According to PBEsol, a neutral Y vacancy in Y2ScGa9 (P4/mmm) (48-atom cell) has a DOS near E$_F$ (about ±0.4 eV) of 0.390 states/eV per atom. According to PBEsol, a Zn dopant on an Ag site in yttrium chromium silver carbide (Y$_2$CrAgC) (P4/mmm, No. 123) (1 of 6 replaced) has a DOS near E$_F$ (about ±0.4 eV) of 0.581 states/eV per atom, a degree of spin polarisation around E$_F$ of -18.28 %, a net magnetic moment of the simulation cell (spin only) of 13.68 Bohr magnetons and a largest single-site spin moment (m$_{max}$) of 1.945 Bohr magnetons. According to PBEsol, an Ag dopant on a Rh site in calcium rhodium nickel germanide (Ca$_2$RhNiGe$_2$) (P$\bar{4}$m2, No. 115) (1 of 4 replaced) has a DOS near E$_F$ (about ±0.4 eV) of 0.711 states/eV per atom. According to r2SCAN, URhSn intermetallic (P$\bar{6}$2m, No. 189) has a DOS near E$_F$ (about ±0.4 eV) of 0.922 states/eV per atom, a degree of spin polarisation around E$_F$ of 63.02 % and a largest single-site spin moment (m$_{max}$) of 2.227 Bohr magnetons. Measurements on it find an ordered moment of 2.1 μB (for U, by neutron scattering). According to r2SCAN+rVV10, a neutral Pd vacancy (site 3 of 5) in CrPd$_{14}$Ga intermetallic (P4/mmm, No. 123) (supercell of 32 atoms) has a DOS near E$_F$ (about ±0.4 eV) of 1.179 states/eV per atom, a degree of spin polarisation around E$_F$ of 22.62 % and a largest single-site spin moment (m$_{max}$) of 3.422 Bohr magnetons. According to HSE06, a S dopant on a N site (site 2 of 2) in In$_4$N$_2$PAs (R3m, No. 160) (1 of 8 replaced) has a DOS near E$_F$ (about ±0.4 eV) of 0.068 states/eV per atom. According to r2SCAN, a neutral Ga-on-Fe antisite in FePt$_2$Ga intermetallic (I4/mmm, No. 139) (supercell of 32 atoms) has a DOS near E$_F$ (about ±0.4 eV) of 0.415 states/eV per atom, a degree of spin polarisation around E$_F$ of -50.17 %, a net magnetic moment of the simulation cell (spin only) of 24.01 Bohr magnetons and a largest single-site spin moment (m$_{max}$) of 3.182 Bohr magnetons. According to r2SCAN, a Nb dopant on a Ta site in tantalum iron phosphide (Ta$_4$FeP) (P4/mcc, No. 124) (1 of 16 replaced) has a DOS near E$_F$ (about ±0.4 eV) of 0.755 states/eV per atom. According to PBEsol, La substituting for Zr in C15 ZrCo2 (Fd-3m) (1 in 8) has a DOS near E$_F$ (about ±0.4 eV) of 1.255 states/eV per atom. At the LDA level, Zr$_6$FeGa$_2$ intermetallic (P$\bar{6}$2m, No. 189) shows a DOS near E$_F$ (about ±0.4 eV) of 1.097 states/eV per atom. At the r2SCAN level, an In dopant on an Au site (5-fold site) in lanthanum gold silver silicide (La$_2$Au$_3$AgSi$_4$) (P$\bar{4}$m2, No. 115) (1 of 12 replaced) shows a DOS near E$_F$ (about ±0.4 eV) of 0.291 states/eV per atom. At the r2SCAN level, a neutral O vacancy in strontium rhodium oxide (SrRh$_2$O$_6$) (P$\bar{3}$1m, No. 162) (supercell of 27 atoms) shows a DOS near E$_F$ (about ±0.4 eV) of 0.431 states/eV per atom, a degree of spin polarisation around E$_F$ of -44.90 %, a net magnetic moment of the simulation cell (spin only) of 9.989 Bohr magnetons and a largest single-site spin moment (m$_{max}$) of 0.895 Bohr magnetons. According to PBEsol, zirconium ruthenium germanide (Zr$_4$Ru$_7$Ge$_6$) (Im$\bar{3}$m, No. 229) has a DOS near E$_F$ (about ±0.4 eV) of 0.590 states/eV per atom. At the PBEsol level, Cr$_3$Pt$_5$ intermetallic (Cmmm, No. 65) (remark: doubtful) shows a DOS near E$_F$ (about ±0.4 eV) of 0.939 states/eV per atom, a degree of spin polarisation around E$_F$ of 37.90 %, a Hill shear modulus of 132.5 GPa, a polycrystalline Young's modulus (Hill) of 336.0 GPa, a largest single-site spin moment (m$_{max}$) of 2.570 Bohr magnetons and a Poisson's ratio (Hill) of 0.268. At the HSE06 level, a Li dopant on a Mg site (site 2 of 3) in magnesium antimonide (Mg$_5$Sb) (Cmmm, No. 65) (1 of 30 replaced) shows a DOS near E$_F$ (about ±0.4 eV) of 0.338 states/eV per atom. According to optB88-vdW, La3Ta2N6 (I4/mmm) has a DOS near E$_F$ (about ±0.4 eV) of 0.192 states/eV per atom. According to optB86b-vdW, CaNi$_5$Al$_7$ intermetallic (Imm2, No. 44) has a DOS near E$_F$ (about ±0.4 eV) of 0.481 states/eV per atom. At the r2SCAN+SOC level, A15 Cr3Rh (Pm-3n) shows a DOS near E$_F$ (about ±0.4 eV) of 1.377 states/eV per atom. According to LDA, a Zr dopant on an In site in InBi (indium bismuthide) (P4/nmm, No. 129) (1 of 16 replaced) has a DOS near E$_F$ (about ±0.4 eV) of 0.457 states/eV per atom. According to HISS, a neutral Ga-on-Mn antisite in TaMn$_4$Ga intermetallic (F$\bar{4}$3m, No. 216) (supercell of 24 atoms) has a DOS near E$_F$ (about ±0.4 eV) of 0.229 states/eV per atom, a degree of spin polarisation around E$_F$ of -43.30 %, a net magnetic moment of the simulation cell (spin only) of 50.2 Bohr magnetons and a largest single-site spin moment (m$_{max}$) of 3.732 Bohr magnetons. According to optB88-vdW, an Y dopant on a La site in LaNi$_2$In intermetallic (P6$_3$/mmc, No. 194) (1 of 8 replaced) has a DOS near E$_F$ (about ±0.4 eV) of 0.709 states/eV per atom. According to PBEsol, SiC (silicon carbide) (C2, No. 5) has a DOS near E$_F$ (about ±0.4 eV) of 0.212 states/eV per atom. According to optB86b-vdW, barium scandium hafnium oxide (Ba$_3$ScHf$_2$O$_9$) (P$\bar{3}$m1, No. 164) has a DOS near E$_F$ (about ±0.4 eV) of 0.610 states/eV per atom. According to HSEsol, a Rh dopant on an Ir site (next to 6 Gd and 3 In) in GdIrIn intermetallic (P31m, No. 157) (1 of 9 replaced) has a DOS near E$_F$ (about ±0.4 eV) of 0.516 states/eV per atom, a degree of spin polarisation around E$_F$ of 9.45 %, a net magnetic moment of the simulation cell (spin only) of 64.58 Bohr magnetons and a largest single-site spin moment (m$_{max}$) of 7.121 Bohr magnetons.